First-principles data

When SnCs₂BrI₃ in Immm is calculated with PET-OMat-S (machine-learned potential) (remark: without LO-TO splitting), the highest phonon wavenumber at q = 0 (without LO–TO splitting) is 84 cm⁻¹.

When MoNb₄Ta in Cmmm (+2% [100] uniaxial strain) is calculated with r2SCAN (remark: without LO-TO splitting), the highest phonon wavenumber at q = 0 (without LO–TO splitting) is 228 cm⁻¹.

When ZnCs₂SiTe₄ in I4̄2m is calculated with HSE06 (remark: without LO-TO splitting), the highest phonon wavenumber at q = 0 (without LO–TO splitting) is 367 cm⁻¹.

We ran PBEsol on CuNb₄Sc in P4/mmm (remark: without LO-TO splitting) and found that its highest phonon wavenumber at q = 0 (without LO–TO splitting) is 226 cm⁻¹.

When AlZn₂YMg in I4̄m2 (fixed MgYZn₂In cell) is calculated with PET-OMat-S (machine-learned potential) (remark: without LO-TO splitting), the highest phonon wavenumber at q = 0 (without LO–TO splitting) is 263 cm⁻¹.

When AlRb₂H₅ in P4/mmm is calculated with PET-OMAD-S (machine-learned potential) (remark: without LO-TO splitting), the highest phonon wavenumber at q = 0 (without LO–TO splitting) is 1459 cm⁻¹.

We ran PBEsol on ZnPdY in Cmcm (remark: without LO-TO splitting) and found that its highest phonon wavenumber at q = 0 (without LO–TO splitting) is 190 cm⁻¹.

We ran LDA on boron nitride in P6̄m2 (remark: without LO-TO splitting) and found that its highest phonon wavenumber at q = 0 (without LO–TO splitting) is 1382 cm⁻¹. Measurements on BN (hexagonal, AA' stacking, P63/mmc) find a highest zone-centre phonon of 1367 cm⁻¹ (infrared spectroscopy).